| formula | symmetry | system | method | result | expt. |
|---|---|---|---|---|---|
| Na4SSe | P4/mmm | +1% biaxial strain in the (001) plane | DFT (PBEsol) | lattice constant a 4.731 Å; lattice constant c 6.597 Å; density 2.283 g/cm³; mean distance to the nearest neighbour 2.866 Å; shortest distance from Na to its first shell of neighbours 2.857 Å; longest distance from Na to its first shell of neighbours 3.392 Å | - |
| orthorhombic Al4GeS10Si | #31 | - | DFT (PBE) | lattice constant a 7.179 Å; lattice constant b 9.967 Å; lattice constant c 9.796 Å; density 2.507 g/cm³; mean distance to the nearest neighbour 2.230 Å; shortest distance from Al to its first shell of neighbours 2.248 Å | - |
| tetragonal GaInSe4Tl2 | #121 | - | DFT (PBE) | lattice constant a 8.248 Å; lattice constant c 6.764 Å; density 6.563 g/cm³; mean distance to the nearest neighbour 2.722 Å; shortest distance from Se to its first shell of neighbours 2.474 Å; longest distance from Se to its first shell of neighbours 2.645 Å | - |
| rhombohedral C2CrTi | #166 | - | DFT (PBEsol) | lattice constant a 2.930 Å; lattice constant c 14.43 Å; density 5.753 g/cm³; mean distance to the nearest neighbour 2.057 Å; shortest distance from Ti to its first shell of neighbours 2.113 Å; longest distance from Ti to its first shell of neighbours 2.113 Å | - |
| orthorhombic Ge4Si2Ta3 | #21 | - | DFT (r2SCAN) | lattice constant a 4.911 Å; lattice constant b 8.505 Å; lattice constant c 6.680 Å; density 10.59 g/cm³; mean distance to the nearest neighbour 2.602 Å; shortest distance from Ta to its first shell of neighbours 2.619 Å | - |
| orthorhombic IrO4Pt | #65 | uniaxial [100] strain of +2% | DFT (PBE) | lattice constant a 6.563 Å; lattice constant b 6.470 Å; lattice constant c 3.190 Å; density 11.06 g/cm³; mean distance to the nearest neighbour 2.001 Å; shortest distance from O to its first shell of neighbours 1.975 Å | - |
| TiSe2 | - | sheet | DFT (PBEsol) | lattice constant a 3.460 Å; mean distance to the nearest neighbour 2.532 Å; height between the outermost atoms 3.112 Å; shortest distance from Se to its first shell of neighbours 2.532 Å; longest distance from Se to its first shell of neighbours 2.532 Å | - |
| tetragonal AlCaLaO4 | #107 | - | DFT (PBE) | lattice constant a 3.736 Å; lattice constant c 12.37 Å; density 5.193 g/cm³; mean distance to the nearest neighbour 2.067 Å; shortest distance from O to its first shell of neighbours 1.873 Å; longest distance from O to its first shell of neighbours 2.344 Å | - |
| AgVW2O8 | C2/c | - | PBE+U | lattice constant a 9.795 Å; lattice constant b 11.77 Å; lattice constant c 5.144 Å; β of the conventional cell 91.10 ° | - |
| tetragonal CGe3 | #115 | -2.4% biaxial strain parallel to (110) | DFT (PBEsol) | lattice constant a 3.612 Å; lattice constant c 10.04 Å; density 5.833 g/cm³; mean distance to the nearest neighbour 2.169 Å; shortest distance from Ge to its first shell of neighbours 2.057 Å; longest distance from Ge to its first shell of neighbours 2.355 Å | - |
| HfTiSi2 | Pmc21 | +4.5% biaxial strain in the (001) plane | DFT (LDA) | lattice constant a 3.830 Å; lattice constant b 10.55 Å; lattice constant c 6.391 Å; density 7.264 g/cm³; mean distance to the nearest neighbour 2.567 Å; shortest distance from Hf to its first shell of neighbours 2.656 Å | - |
| PdNi3Si2 | P-3m1 | at 1.5 GPa | DFT (PBE) | lattice constant a 3.944 Å; lattice constant c 5.275 Å; density 7.915 g/cm³; mean distance to the nearest neighbour 2.386 Å; shortest distance from Si to its first shell of neighbours 2.277 Å; longest distance from Si to its first shell of neighbours 2.854 Å | - |
| tetragonal ordered W0.75Mo0.25O3 | #75 | - | DFT (PBEsol) | lattice constant a 5.239 Å; lattice constant c 7.881 Å; density 6.443 g/cm³; mean distance to the nearest neighbour 1.827 Å; shortest distance from W to its first shell of neighbours 1.753 Å; longest distance from W to its first shell of neighbours 1.904 Å | - |
| orthorhombic Au2In3Pd | #65 | -3% biaxial strain parallel to (100) | DFT (r2SCAN) | lattice constant a 9.808 Å; lattice constant b 14.05 Å; lattice constant c 3.676 Å; density 11.08 g/cm³; mean distance to the nearest neighbour 2.735 Å; shortest distance from In to its first shell of neighbours 2.699 Å | - |
| orthorhombic HfO4Sn | #65 | - | DFT (PBE) | lattice constant a 6.847 Å; lattice constant b 6.897 Å; lattice constant c 3.223 Å; density 7.882 g/cm³; mean distance to the nearest neighbour 2.093 Å | - |
| monoclinic ordered KCl0.5Br0.5 | #12 | - | DFT (PBEsol) | lattice constant a 15.00 Å; lattice constant b 4.524 Å; lattice constant c 7.854 Å; density 2.449 g/cm³; mean distance to the nearest neighbour 3.171 Å; β of the conventional cell 100.1 ° | - |
| trigonal ordered WS1.5Se0.5 | #164 | ordered, space group P-3m1, 20% unlike pairs | r2SCAN+D3(BJ) | lattice constant a 3.200 Å; lattice constant c 25.14 Å; density 8.088 g/cm³; mean distance to the nearest neighbour 2.427 Å | - |
| orthorhombic Cu3O5Sr2 | #71 | -3% biaxial strain parallel to (100) | DFT (PBEsol) | lattice constant a 3.515 Å; lattice constant b 3.797 Å; lattice constant c 17.80 Å; density 6.233 g/cm³; mean distance to the nearest neighbour 2.030 Å; shortest distance from Sr to its first shell of neighbours 2.587 Å | - |
| rhombohedral BaS2Zr | #166 | uniaxial [1-100] strain of +0.75% | DFT (PBE) | lattice constant a 3.959 Å; lattice constant c 20.90 Å; density 5.163 g/cm³; mean distance to the nearest neighbour 2.775 Å; shortest distance from S to its first shell of neighbours 2.667 Å; longest distance from S to its first shell of neighbours 2.673 Å | - |
| hexagonal GaSeTeTl | #187 | -1.5% biaxial strain parallel to (0001) | PBE+D3(BJ) | lattice constant a 4.064 Å; lattice constant c 16.57 Å; density 6.737 g/cm³; mean distance to the nearest neighbour 2.638 Å; shortest distance from Tl to its first shell of neighbours 2.714 Å; longest distance from Tl to its first shell of neighbours 2.849 Å | - |
| MgZn5Sb4 | P-42m | at 1.5 GPa | DFT (PBE) | lattice constant a 6.291 Å; lattice constant c 6.470 Å; density 5.435 g/cm³; mean distance to the nearest neighbour 2.728 Å; shortest distance from Zn to its first shell of neighbours 2.693 Å; longest distance from Zn to its first shell of neighbours 2.764 Å | - |
| NiAs-type TeZr | #194 | - | DFT (r2SCAN) | lattice constant a 3.763 Å; lattice constant c 7.870 Å; density 7.529 g/cm³; mean distance to the nearest neighbour 2.931 Å | a = 3.962, c = 6.693 Å (diffraction) |
| tetragonal AlGaIn2Sb4 | #115 | +1.2% biaxial strain parallel to (001) | DFT (PBEsol) | lattice constant a 4.530 Å; lattice constant c 12.49 Å; density 5.268 g/cm³; mean distance to the nearest neighbour 2.722 Å; shortest distance from In to its first shell of neighbours 2.810 Å; longest distance from In to its first shell of neighbours 2.814 Å | - |
| rhombohedral AlAsInSb | #160 | - | DFT (PBE) | lattice constant a 3.934 Å; lattice constant c 21.38 Å; density 5.885 g/cm³; mean distance to the nearest neighbour 2.768 Å | - |
| orthorhombic Co2H6SnZr | #38 | -1.6% biaxial strain parallel to (001) | DFT (PBEsol) | lattice constant a 4.422 Å; lattice constant b 3.336 Å; lattice constant c 11.26 Å; density 6.675 g/cm³; mean distance to the nearest neighbour 1.711 Å; shortest distance from H to its first shell of neighbours 1.550 Å | - |
| rhombohedral AgCr3Cs2F12 | #166 | - | PBE+U | lattice constant a 7.514 Å; lattice constant c 19.05 Å | - |
| monoclinic GePd2Pt2Si | #8 | - | DFT (PBEsol) | lattice constant a 7.239 Å; lattice constant b 3.934 Å; lattice constant c 13.35 Å; density 12.38 g/cm³; mean distance to the nearest neighbour 2.445 Å; β of the conventional cell 96.59 ° | - |
| 2H delafossite CuGaO2 | - | - | DFT (PBE) | lattice constant a 3.022 Å; lattice constant c 11.57 Å; density 6.001 g/cm³; mean distance to the nearest neighbour 1.910 Å; shortest distance from O to its first shell of neighbours 1.873 Å; longest distance from O to its first shell of neighbours 2.020 Å | CuGaO2 (R-3m): density 6.034 g/cm³ (X-ray) |
| rhombohedral O6PtSr4 | #167 | uniaxial [1-100] strain of -2% | DFT (PBEsol) | lattice constant a 9.570 Å; lattice constant c 11.91 Å; density 6.675 g/cm³; mean distance to the nearest neighbour 2.234 Å; shortest distance from Sr to its first shell of neighbours 2.443 Å; longest distance from Sr to its first shell of neighbours 2.758 Å | unstrained O6PtSr4 (K4CdCl6 type, R-3c): a = 9.74, c = 11.9 Å (X-ray diffraction) |
| monoclinic Ba2BiO6Ta | #12 | -1.5% biaxial strain parallel to (100) | DFT (PBEsol) | lattice constant a 10.42 Å; lattice constant b 5.935 Å; lattice constant c 6.012 Å; density 8.222 g/cm³; mean distance to the nearest neighbour 2.154 Å; shortest distance from Bi to its first shell of neighbours 2.296 Å | - |
| tetragonal O6Pb2SnTi | #99 | -2% biaxial strain parallel to (001) | DFT (PBEsol) | lattice constant a 5.502 Å; lattice constant c 4.350 Å; density 8.536 g/cm³; mean distance to the nearest neighbour 2.031 Å; shortest distance from Ti to its first shell of neighbours 1.746 Å; longest distance from Ti to its first shell of neighbours 1.943 Å | - |
| orthorhombic Co3Er2Ga9 | #63 | - | DFT (PBE) | lattice constant a 12.71 Å; lattice constant b 7.371 Å; lattice constant c 9.392 Å | - |